Computed values

trigonal TaVC (No. 156); optB88-vdW; density of states within about 0.2 eV of the Fermi energy 0.383 states/eV per atom; average v_F 2.599 10⁵ m/s
rhombohedral PbCdSe2 (No. 166); LDA (remark: doubtful: the gap is so narrow that the bands may be crossed or inverted); computed minimum direct band gap 0.463 eV
orthorhombic Cu6GaPb (No. 25), -1% uniaxial strain along [100]; PET-OMat-S (machine-learned potential); volume 14.2 Å^3/atom
double perovskite LiLa2TaO6; MACE-MPA-0 (machine-learned potential); ΔH_f -3.30 eV per atom
monoclinic NaFeO2 (No. 12), +1.6% biaxial strain in the (100) plane; GGA-PBE; total magnetic moment per atom 0.00 μB/atom [expt.: unstrained NaFeO2 (R-3m): saturation moment per atom 1.25 μB (in a saturating field, pulsed-field magnetization to 25 T)]
tetragonal Sr2PbSnO6 (No. 123); GGA-PBEsol; ΔH_f -1.99 eV per atom
monoclinic VCo2NiSi2 (No. 11), +1% uniaxial strain along [001]; LAK; density of states within about 0.4 eV of the Fermi energy 0.749 states/eV per atom
tetragonal SnCuO2 (No. 129); PBE+D3(BJ) (remark: doubtful); cell length c 7.868 angstrom
HfZrSe4 (P-4m2); r2SCAN+D3(BJ)+SOC (remark: without LO-TO splitting); top zone-centre optical mode 244 1/cm
monoclinic LuScTa2O8 (No. 3); rSCAN; hole eff. mass (directional harmonic avg.) 2.193 m₀
tetragonal ZrCrN2 (No. 123); GGA-PBEsol; total magnetic moment per atom 0.71 μB/atom
orthorhombic Nb2CuAl (No. 47), +1% biaxial strain in the (001) plane; WC; density of states within about 0.2 eV of the Fermi energy 0.677 states/eV per atom; average v_F 3.751 10⁵ m/s; strain energy E_s 2.374 meV per atom; half-trace of the in-plane stress tensor (compression negative) 2.230 GPa
monoclinic SnWO5 (No. 6), +0.75% biaxial strain in the (010) plane; GGA-PBE (remark: doubtful); hole eff. mass (directional harmonic avg.) 2.137 m₀
trigonal FeNi2O3 (No. 164); GGA-PBE (remark: doubtful); total magnetic moment per atom 1.33 μB/atom
monoclinic Ta3NiSi4 (No. 6); PET-OMat-S (machine-learned potential); volume 14.7 Å^3/atom
Mg2TiCrO6 (P4/mmm); GGA-PBE; total magnetic moment per atom 0.20 μB/atom
orthorhombic MgSn2O5 (No. 63); MACE-MPA-0+D3(BJ) (machine-learned potential); volume 13.2 Å^3/atom
rhombohedral InAl5N6 (No. 155); PBE0; computed energy band gap 4.06 eV
CoPtNi2Si4 (Pm), -1.2% biaxial strain in the (001) plane; r²SCAN; volume 12.4 Å^3/atom
L12 FeNi3, +2% biaxial strain in the (001) plane, other dimensions held; CHGNet 0.3.0 (machine-learned potential); strain energy E_s 6.552 meV per atom; half-trace of the in-plane stress tensor (compression negative) 5.102 GPa
trigonal Pb4CdSnTe6 (No. 164); PBE0; computed minimum direct band gap 1.596 eV
monoclinic K2PbSiTe4 (No. 12), +0.75% biaxial strain in the (001) plane; MACE-MPA-0 (machine-learned potential); volume 34.4 Å^3/atom
orthorhombic CsO3Cl (No. 31); GGA-PBE (remark: doubtful); hole eff. mass (directional harmonic avg.) 6.589 m₀
trigonal Ag2Al3 (No. 164), -4.5% uniaxial strain along [0001]; r²SCAN; volume 17.2 Å^3/atom
MgSnAs2 (P3m1); PET-OMAD-S (machine-learned potential) (remark: without LO-TO splitting); top zone-centre optical mode 324 1/cm
rhombohedral ordered LiTa0.5Nb0.5O3 (No. 148); GGA-PBEsol; a-axis length 5.166 angstrom; cell length c 13.73 angstrom; ρ 6.025 g/cm3; average nearest-neighbor distance 1.982 angstrom; shortest Ta–X distance (X in the first shell) 1.984 angstrom; largest Ta–ligand distance in the first coordination shell 1.984 angstrom
WSeS, ultrathin sheet, +2.25% uniaxial strain along a shortest lattice vector; GGA-PBEsol; computed energy band gap 1.53 eV
tetragonal MoO2Se (No. 123), at 15 GPa; revPBE (remark: doubtful); density of states within about 0.2 eV of the Fermi energy 0.163 states/eV per atom; average v_F 4.768 10⁵ m/s
cubic ordered Si0.5Sn0.5 (No. 216); GGA-PBEsol (remark: doubtful: it includes the strain energy of another functional's geometry); ΔH_f 0.15 eV per atom
trigonal Ge5Si7 (No. 156); PW91; ΔH_f 0.04 eV per atom
Pt4SiPb3 (Pm); GGA-PBEsol; ΔH_f -0.25 eV per atom
MgZnSnO4 (Imma); GGA-PBEsol; largest Zn–ligand distance in the first coordination shell 2.178 angstrom